{"formula": "BN", "sg": "No. 42", "case": "biaxially strained by +1.5% in the (010) plane", "experiment": "BN (hexagonal layered, P63/mmc): smallest direct gap 6.36 eV (film, 300 K, photocurrent excitation spectroscopy)", "xc": "DFT-LDA", "computed direct band gap [eV]": 4.310}
{"formula": "CoTa2", "sg": "No. 225", "xc": "SevenNet-0 (machine-learned potential)", "remark": "without LO-TO splitting", "highest-frequency Γ mode without LO–TO splitting [cm-1]": 144}
{"formula": "Ba2SnO4", "sg": "I4/mmm", "xc": "WC", "computed band gap E_g [eV]": 2.38}
{"formula": "Sn2GeSi5", "sg": "No. 156", "xc": "optB88-vdW", "remark": "doubtful: it includes the strain energy of another functional's geometry", "ΔE_f [eV atom⁻¹]": 0.18}
{"formula": "zinc-blende SiGe", "sg": "F-43m", "xc": "WC", "volume [Å³ per atom]": 21.2}
{"formula": "LuAlO3", "sg": "No. 140", "experiment": "LuAlO3 (Pnma): density 8.4 g/cm³ (298 K, Ce-activated)", "xc": "DFT (PBE)", "D_calc [g/cc]": 8.386, "nearest-neighbor distance averaged over all atoms [Å]": 1.949, "length of lattice vector a [Å]": 5.194, "unit-cell parameter c [Å]": 7.339, "average distance from the Lu site to its 4 nearest neighbors [Å]": 2.269}
{"formula": "LaLuAl2O6", "sg": "No. 164", "xc": "MACE-MPA-0+D3(BJ) (machine-learned potential)", "volume [Å³ per atom]": 12.2}
{"formula": "NaAlTe2", "sg": "I4/mcm", "case": "+1.5% uniaxial strain along [100]", "xc": "PET-OMAD-S (machine-learned potential)", "volume [Å³ per atom]": 28.1}
{"formula": "Ni7Al2Sn2", "sg": "No. 187", "xc": "DFT-LDA", "D(E) averaged from about 0.4 eV below to about 0.4 eV above E_F [states/eV per atom]": 0.557}
{"formula": "Cd3Hg3Be5ZnS12", "sg": "No. 157", "xc": "r2SCAN meta-GGA", "length of lattice vector a [Å]": 6.556, "unit-cell parameter c [Å]": 12.97, "D_calc [g/cc]": 4.931, "nearest-neighbor distance averaged over all atoms [Å]": 2.270, "shortest bond length from Hg to its first coordination sphere [Å]": 2.480, "d_max from Hg to its first coordination shell [Å]": 2.546}
{"formula": "NiAs-type NbS", "sg": "No. 194", "case": "(0001)-plane biaxial strain: +3%, cell clamped out of plane", "xc": "DFT (PBEsol)", "D(E) averaged from about 0.2 eV below to about 0.2 eV above E_F [states/eV per atom]": 0.693, "⟨v_F⟩ [10⁵ m/s]": 5.021, "energy difference ΔE with respect to the unstrained lattice [meV per atom]": 32.28, "mean biaxial stress (tension positive) [GPa]": 10.84}
{"formula": "Li2VNbO6", "sg": "No. 225", "xc": "revTPSS", "volume [Å³ per atom]": 11.5}
{"formula": "fcc Pt", "experiment": "C44 76.5 GPa (single crystal, 300 K), Poisson's ratio 0.38 (polycrystal, 295 K), longitudinal speed of sound 4.08 km/s (ultrasonic), transverse speed of sound 1.747 km/s (cubic, 0 K), Debye temperature 237 K (compiled low-temperature limit)", "xc": "DFT (PBEsol)", "stiffness matrix element C44 [GPa]": 83.16, "ν_VRH": 0.390, "polycrystalline longitudinal sound velocity [km s⁻¹]": 4.223, "polycrystalline transverse sound velocity [km s⁻¹]": 1.794, "Debye temperature from elastic constants [K]": 244.3}
{"formula": "TiMoN2", "sg": "P-6m2", "xc": "PET-MAD-S 1.6 (machine-learned potential)", "compression modulus [GPa]": 305}
{"formula": "PbSnO3", "sg": "No. 63", "case": "keeping the PbGeO3 lattice", "xc": "PBE+D3(BJ)", "compression modulus [GPa]": 214}
{"formula": "gamma-CuBr", "case": "ε_[111] = +1%, uniaxial", "experiment": "unstrained CuBr (F-43m): highest zone-centre phonon 138 cm⁻¹ (single crystal, 80 K, Raman)", "xc": "PET-OMAD-S (machine-learned potential)", "remark": "without LO-TO splitting", "highest-frequency Γ mode without LO–TO splitting [cm-1]": 144}
{"formula": "NbAg", "sg": "Pmma", "case": "on the lattice of MoAg", "xc": "rev-vdW-DF2", "D(E) averaged from about 0.2 eV below to about 0.2 eV above E_F [states/eV per atom]": 0.569, "⟨v_F⟩ [10⁵ m/s]": 4.987}
{"formula": "TiReTe4", "sg": "No. 187", "case": "external pressure of 4 GPa", "xc": "DFT-LDA", "volume [Å³ per atom]": 23.0}
{"formula": "HfNb4N5", "sg": "No. 71", "case": "external pressure of 15 GPa", "xc": "CHGNet 0.3.0 (machine-learned potential)", "volume [Å³ per atom]": 10.6}
{"formula": "Ca2N", "sg": "No. 166", "xc": "DFT-LDA", "D(E) averaged from about 0.2 eV below to about 0.2 eV above E_F [states/eV per atom]": 0.300, "⟨v_F⟩ [10⁵ m/s]": 4.544}
{"formula": "AlCd2InO5", "sg": "No. 194", "case": "keeping the ScCd2InO5 lattice", "xc": "r2SCAN meta-GGA", "nearest-neighbor distance averaged over all atoms [Å]": 2.156, "average distance from the Al site to its 6 nearest neighbors [Å]": 2.192}
{"formula": "WMo", "sg": "Cmmm", "case": "-1% biaxial strain in the (100) plane", "xc": "PET-OMat-S (machine-learned potential)", "frequency of the lowest Γ-point optical mode (negative values denote imaginary frequencies) [cm-1]": 137.3}
{"formula": "Hf3ZrO8", "sg": "No. 25", "xc": "r2SCAN meta-GGA", "remark": "doubtful: it includes the strain energy of another functional's geometry", "ΔE_f [eV atom⁻¹]": -3.74}
{"formula": "InGaSSe", "case": "nanosheet, biaxial in-plane strain ε = -0.5%", "xc": "HSE06@PBE", "VBM depth below vacuum [eV]": 6.33}